DFT results

At the DD-r2SCANH+SOC level, HfMgO₄Zn (Imma) shows a theoretical direct band gap of 6.378 eV.

According to HSE06 hybrid DFT, Hg₃MgTe₄ (P4̄3m) (remark: doubtful: differences from other cells or methods may come from unequal k-meshes, smearings or other settings) has a theoretical direct band gap of 0.732 eV.

At the HSE06 hybrid DFT level, FrAu2CuSe2 (C2/m) shows a theoretical direct band gap of 2.404 eV.

Experiment gives AlLiSe2 (Pna21) a band gap of 3.6 eV (powder, optical band gap). According to evGW0@r2SCAN, AlLiSe₂ (I4̄2d) has a theoretical direct band gap of 4.759 eV.

At the HSE06 hybrid DFT level, Ag₂Ga₂Se₃Te (C2) shows a theoretical direct band gap of 1.323 eV.

According to HSE06 hybrid DFT, BiCs₂S₃SeY (Pm) has a theoretical direct band gap of 2.903 eV.

At the GGA-PBEsol level, Ca₂O₈Pb₃ (C2/m) shows a theoretical direct band gap of 1.455 eV.

At the HISS level, AcCuOTe (P4/nmm) shows a theoretical direct band gap of 2.583 eV.

At the DFT-LDA level, AlTeSe (P1) (remark: doubtful: the gap is so narrow that the bands may be crossed or inverted) shows a theoretical direct band gap of 0.539 eV.

According to HSE06 hybrid DFT, CdMgSe₂ (R3m) has a theoretical direct band gap of 2.281 eV.

At the DFT-LDA level, Al₅GaN₅P (R3) shows a theoretical direct band gap of 2.275 eV.

According to GGA-PBEsol, MgCd5S6 (Cm) (-3.6% biaxial strain in the (010) plane) has a theoretical direct band gap of 1.250 eV.

According to M06, SrBa3S4 (Cmmm) has a theoretical direct band gap of 3.915 eV.

When BaSi2 (Pnma) is measured, the smallest direct gap is 1.39 eV (film, 500 nm, 295 K, direct absorption edge from photocurrent spectrum). According to PBEsol0, orthorhombic BaSi₂ (Pnma) (+1.6% biaxial strain in the (010) plane, other dimensions held) has a theoretical direct band gap of 2.164 eV.

At the HSE06 hybrid DFT level, N₂NaP (I4̄2d) (on the lattice of CuPN2) shows a theoretical direct band gap of 5.974 eV.

At the GGA-PBEsol level, AlN₂Sc (R3̄m) shows a theoretical direct band gap of 2.520 eV.

Measurements on O2Si (P42/mnm) find an optical gap of 8.75 eV (single crystal, 290 K, optical absorption threshold). According to GLLB-SC, orthorhombic tridymite (O₂Si) (C222₁) has a theoretical direct band gap of 10.11 eV.

Measurements on BeO (P63mc) find a band gap of 10.6 eV. According to GGA-PBEsol, BeO (F4̄3m) has a theoretical direct band gap of 7.417 eV.

According to DD-RSH-CAM, β-Mg₂O₇P₂ (C2/m) has a theoretical direct band gap of 10.41 eV.

According to SG4, GaAlN2 (P-4m2) (at 2.5 GPa) has a theoretical direct band gap of 2.765 eV.

According to rVV10, H₆Li₂O₆Pt (P3̄) (-2.25% biaxial strain in the (0001) plane) has a theoretical direct band gap of 2.501 eV.

According to B1WC, Ca₂O₄Si (C2/c) has a theoretical direct band gap of 6.133 eV.

According to DD-r2SCANH, Mg2H2O3 (P-3m1) (-3% uniaxial strain along [11-20]) has a theoretical direct band gap of 8.127 eV.

According to DFT-LDA, KNaSnSr (F4̄3m) (remark: doubtful: the result may owe much to the strain of another method's geometry) has a theoretical direct band gap of 0.617 eV.